ordered ZnS0.5Se0.5 (P3m1, #156) by HSE06@PBE => theoretical band gap 2.78 eV
GaAs (P6_3/mmc, #194) by GFN1-xTB (tight binding) => cell volume per atom 19.8 Å^3/atom [experimental value: GaAs (F-43m): volume 22.59 Å³/atom (diffraction)]
WIrO6 (P4/mmm, #123), -1.2% uniaxial strain along [001] by DFT (PBE) => theoretical band gap 0.00 eV
Cs2AgTaS4 (Fddd, #70), +3% uniaxial strain along [100], other dimensions held by DFT (PBEsol) => harmonic mean of the directional hole effective masses 1.588 m_0, elastic strain energy 5.095 meV per atom, uniaxial normal stress (compression negative) 1.724 GPa
NaLi3H4 (Pmmm), +1.5% biaxial strain in the (100) plane by DFT (LDA) => theoretical band gap 2.90 eV
cubic RbPbI3 (Pm-3m, #221) by PET-OMAD-S (machine-learned potential) => aggregate compressional wave velocity VP 2.341 km s⁻¹, vt (polycrystal) 1.187 km s⁻¹, Debye temperature from elastic wave velocities 108.6 K
MnSe2 (Pa-3, #205) by DFT (r2SCAN) (remark: doubtful) => formation energy per atom -0.61 eV per atom
Pb7Si3 (R3m, #160) by DFT (r2SCAN) => theoretical band gap 0.00 eV